DFT results

When As substituting for Se in a sheet of Sb2SeTe2 (under +1.2% of biaxial strain in its plane, 1 in 7) is calculated with PBE, the electron work function is 5.02 eV.

When a (001)-oriented film of CaGe (ca. 8 Å thick, outermost calcium exchanged for scandium) is calculated with r2SCAN, the electron work function is 3.90 eV.

When the (110) surface of cubic MnS (space group Fm-3m) (5.1-Å-thick slab) is calculated with PBEsol, the electron work function is 3.99 eV.

We ran PW91 on a (001) film of MnO (about 11 Å thick, with Fe for the outermost Mn) and found that its electron work function is 3.32 eV.

We ran r2SCAN on the (110) surface of tetragonal MnAu4 (space group I4/m) (9.1-Å-thick slab) and found that its electron work function is 4.86 eV.

When a Sb(Te) center (site 4 of 4) in a sheet of Ga3Te2Se (dopant: Sb, 12.5%) is calculated with PBEsol, the electron work function is 5.07 eV.

We ran PBE on the (11-20) surface of trigonal AlVC2 (space group P3m1) (5.1-Å-thick slab) and found that its electron work function is 4.08 eV.

We ran PBEsol on the (010) surface of orthorhombic WTa2 (space group Fmmm) (11.5-Å-thick slab) and found that its electron work function is 4.90 eV.

We ran PBEsol on the (101) surface of tetragonal Cu2TlSe2 (space group I4/mmm) (7.3-Å-thick slab) and found that its electron work function is 5.24 eV.

We ran rev-vdW-DF2 on the (001) surface of orthorhombic Ti2Pd3 (space group Cmcm) (6.9-Å-thick slab) and found that its electron work function is 4.30 eV.

We ran PBEsol on a (001)-oriented film of AgCuSn (ca. 13 Å thick, outermost tin exchanged for antimony) and found that its electron work function is 4.74 eV.

When the (11-20) surface of rhombohedral FePtSi4 (space group R-3m) (3.8-Å-thick slab) is calculated with LDA (remark: doubtful), the electron work function is 4.92 eV.

We ran r2SCAN on the (100) surface of Ru3Pt (space group Imm2) (8.1 Å film) and found that its electron work function is 4.77 eV.

We ran PBE on the (010) surface of orthorhombic K2CuAs (space group Cmcm) (15.2-Å-thick slab) and found that its electron work function is 2.62 eV.

We ran vdW-DF-cx on the (001) surface of B19 MoIr (space group Pmma) (4.8 Å film) and found that its electron work function is 5.05 eV.

When the (010) surface of rammelsbergite (NiAs2) (14.4-Å-thick slab) is calculated with PBE, the electron work function is 4.84 eV.

When a 2D sheet of orthorhombic LaTe3 (space group Cmcm) (thickness of 2 layers) is calculated with PBE+D3, the electron work function is 5.17 eV. When LaTe3 (Cmcm) is measured, the work function is 4.7 eV (film, 20 nm, (010) face, Kelvin probe force microscopy immediately after exfoliation).

When the (010) surface of monoclinic Pt2AgCu4Al3 (space group Cm) (8.4-Å-thick slab) is calculated with PBE, the electron work function is 4.60 eV.

We ran AM05 on the (100) surface of orthorhombic Ni2InSb (space group Pmn2_1) (3.8-Å-thick slab) and found that its electron work function is 4.11 eV.

When the (001) surface of Si-II (22.4-Å-thick slab) is calculated with revPBE, the electron work function is 4.21 eV. As measured, Si (Fd-3m) has a work function of 4.8 eV (single crystal, (001) face, clean 2x1 reconstructed surface, doping below 1e18 cm-3, photoemission yield spectroscopy).

When the (110) surface of monoclinic Nb4V2C3 (space group C2/m) (12.0-Å-thick slab) is calculated with PBE, the electron work function is 3.17 eV.

When a (111)-oriented film of CeSn3 (ca. 8 Å thick, outermost cerium exchanged for yttrium) is calculated with PBE, the electron work function is 3.95 eV.

When the (001) surface of B1 InN (7.1-Å-thick slab) is calculated with RPBE, the electron work function is 4.08 eV.

We ran r2SCAN on the (100) surface of C11b Cr2Al (space group I4/mmm) (7.3 Å film) (remark: doubtful) and found that its electron work function is 3.80 eV.